At the DFT-r2SCAN level, NiMg<sub>4</sub>S<sub>5</sub> (P-3m1) (anion: S) shows an energy of hydrolysis to H2S of -0.65 eV per H₂O.
According to r²SCAN+D4, NbZrI<sub>4</sub>Br (P-1) has a net moment of 0.00 μB/atom.
According to DFT-r2SCAN, Ni<sub>4</sub>TiTe (F-43m) has a largest atomic moment of 0.44 μB, a magnetisation of 0.30 T, a size of the spin polarisation at Fermi level of 1 % and a lead of parallel spins over the best other order of 16 meV per magnetic atom.
According to DFT-r2SCAN, NbNiGa (Cmcm) has a largest atomic moment of 0.43 μB, a magnetisation of 0.24 T, a size of the spin polarisation at Fermi level of 27 % and a lead of parallel spins over the best other order of 6.6 meV per magnetic atom.
At the DFT-r2SCAN level, VMnO<sub>3</sub> (Pna2<sub>1</sub>) shows a cohesive energy of 5.62 eV/atom and a states at Fermi level of 0.154 per eV per atom.
At the DFT-r2SCAN level, SnTh<sub>3</sub>N (Pm-3m) shows an energy of formation of -0.90 eV/atom.
According to DFT-PBE, Ru<sub>3</sub>NbB (Pm-3m) has a calculated band gap of 0.00 eV.
According to r²SCAN+U, Pa<sub>2</sub>MnO<sub>6</sub> (Immm) has an energy of formation of -3.56 eV/atom.
According to DFT-PBE, LuMgIrPd (F-43m) has an energy of formation of -0.74 eV/atom.
According to r²SCAN+U, Ni<sub>2</sub>F<sub>5</sub> (P-1) has a largest atomic moment of 1.65 μB and a magnetisation of 0.00 T.
At the r²SCAN with spin-orbit coupling level, BiMg<sub>2</sub>K<sub>2</sub>Sb (P4/nmm) shows a band gap with spin-orbit coupling in r2SCAN of 0.71 eV.
According to r²SCAN linear response, LaAc3Fe4O12 (Pmc21) has a magnon bandwidth by linear response of 109 meV, a Curie-Weiss temperature by linear response of -867 K and a magnon speed by linear response of 38.7 km/s.
At the DFT-PBE level, ZrBr (P2<sub>1</sub>/m) shows an energy of formation of -0.88 eV/atom.
According to DFT-PBE, double perovskite WZnBa<sub>2</sub>O<sub>6</sub> has a calculated band gap of 3.07 eV.
At the DFT-HSE06 level, Na<sub>2</sub>S (P6<sub>3</sub>/mmc) shows a net moment of 0.00 μB/atom.
At the DFT-r2SCAN level, YLiBr<sub>2</sub> (P6<sub>3</sub>/mmc) shows a net moment of 0.00 μB/atom.
According to DFT-PBE, LaOSe (I4/mmm) has a net moment of 0.00 μB/atom.
In the lab, DyAsTe (Pnma) shows a volume of 24.71 Å³/atom (153 K, diffraction). At the DFT-r2SCAN level, DyAsTe (Pnma) shows a volume of 25.2 Å³/atom.
Experiment gives TiNa2O3 (phase not stated) a density of 3.19 g/cm³. According to DFT-r2SCAN, TiNa<sub>2</sub>O<sub>3</sub> (Fddd) has a density of 3.66 g/cm³, an energy above competing phases of 19 meV/atom and a cohesive energy of 5.20 eV/atom.
According to DFT-PBE, Hf<sub>2</sub>SiO<sub>6</sub> (P-1) (treated as non-magnetic) has a volume of 11.1 Å³/atom.
According to DFT-r2SCAN, CaCN2 (R-3m) has a shear modulus of 19 GPa and a Young's modulus of 53 GPa.
In the lab, MnNaO2 (Pmmn) shows a density of 4.2 g/cm³ (β). At the DFT-HSE06 level, MnNaO<sub>2</sub> (Pmmn) shows a calculated least direct gap of 3.65 eV and a density of 4.23 g/cm³.
In experiments on MoSi2 (I4/mmm), the work function is 4.73 eV. At the DFT-r2SCAN level, a (101)-oriented surface of tetragonal MoSi<sub>2</sub> shows a work function of 5.07 eV.
According to r²SCAN+U, MnCoMgF<sub>6</sub> (P4<sub>2</sub>nm) has a largest altermagnetic splitting of 0.18 eV, a mean altermagnetic splitting of 0.050 eV and a lead of the best altermagnetic order over the best other of 1.6 meV per magnetic atom.
At the DFT-HSE06 level, MoMgTeO<sub>6</sub> (P2<sub>1</sub>2<sub>1</sub>2) shows a calculated band gap of 4.25 eV.
According to DFT-PBE, Fe2NiAl (F-43m) has a volume of 11.8 Å³/atom.
According to DFT-HSE06, TaCsSe<sub>3</sub> (Pna2<sub>1</sub>) has a calculated band gap of 0.49 eV.
At the DFT-r2SCAN level, AlOHF<sub>2</sub> (C2) shows an energy of formation of -2.92 eV/atom.
According to r²SCAN+rVV10, Mn<sub>2</sub>CsAsS (Cmcm) has a net moment of 0.00 μB/atom.
According to DFT-r2SCAN, Ni<sub>3</sub>Ta<sub>2</sub>Si (P6<sub>3</sub>/mmc) (treated as non-magnetic) has a shear modulus of 126 GPa and a Young's modulus of 323 GPa.
At the DFT-HSE06 level, AgGaTe2 (I-42d) shows a net moment of 0.00 μB/atom.
According to DFT-r2SCAN, CoSc<sub>2</sub>Si<sub>2</sub> (C2/m) has a density of 4.24 g/cm³, an energy above competing phases of 2 meV/atom, a cohesive energy of 5.24 eV/atom and a states at Fermi level of 0.55 per eV per atom.